With r2SCAN, we obtain for ordered Sc0.5Ga0.5N (320) (Pna2_1) a surface energy of 1.66 J/m².

Calculations on SiTe (010) (Cmc2_1) with DD-RSH-CAM, as a correction to r2SCAN+rVV10 yield an electron affinity by DD-RSH-CAM of 3.92 eV and an ionisation energy by DD-RSH-CAM at the most stable face of 4.88 eV.

Calculations on ErY7Ta24N48 (Cm) with r2SCANh yield a density of 10.68 g/cm³ and an energy above competing phases of 58 meV/atom.

Calculations on ordered GeTe0.25Se0.75 (110) (Pmn2_1) with r2SCAN+rVV10 yield a surface energy of 0.34 J/m².

With HSE06, we obtain for Na2Ti6O13 (C2/m) a formation energy of -3.04 eV per atom. As measured, it has a formation enthalpy of -6320 kJ/mol (powder, 298.15 K, hydrofluoric acid solution calorimetry).

With r2SCAN, we obtain for Sr3Ni7N4 (Immm) a net magnetic moment of 0.00 μB per atom.

Calculations on ErTaSi (P4/nmm) with PBEsol yield a density of 10.58 g/cm³, an energy above competing phases of 3 meV/atom and a states at Fermi level of 0.69 per eV per atom.

With r2SCAN+rVV10, we obtain for CsGeSe3 (P-1) a formation energy of -0.69 eV per atom.

Calculations on LiNbO3-type MgGeO3 with G0W0 with the Bethe-Salpeter equation (from r2SCAN) (remark: estimated for the indirect exciton, with the direct one at 5.22 eV) yield a theoretical optical gap by G0W0 and the Bethe-Salpeter equation of 5.15 eV. As measured, MgGeO3 (Pbca) has an optical gap of 5.68 eV (polycrystal, 295 K, diffuse reflectance).

Calculations on CeTeO5 (C2/c) with r2SCAN yield a density of 5.82 g/cm³, an energy above competing phases of -23 meV/atom and a cohesive energy of 5.07 eV/atom.

Calculations on alpha-BiNbO4 with HSE06 yield a least vertical distance from the electrons' band to the next, near its edge, in HSE06, up to 5 eV of 0.07 eV.

Calculations on Hf24FeGe15 (Imm2) with r2SCAN yield a net magnetic moment of 0.00 μB per atom.

With r2SCAN, we obtain for Nb2Mo (I4/mmm) (no spin) a density of 9.11 g/cm³, a cohesive energy of 6.26 eV/atom and a states at Fermi level of 0.85 per eV per atom.

With r2SCAN+U, we obtain for CaV4O9 (P4/n) a free energy of adsorbed OH of -0.30 eV, an overpotential of oxygen evolution of 1.45 V and a free energy of the step from OH to O of 0.77 eV.

Calculations on TaOsB (Pmma) with r2SCAN+rVV10 yield a formation energy of -0.61 eV per atom.

Calculations on ordered Ba0.25Sr0.75ZrO3 (Pm) with HSE06 yield a theoretical band gap with spin-orbit coupling of 5.14 eV, a density of 5.66 g/cm³ and an energy above competing phases of 9 meV/atom.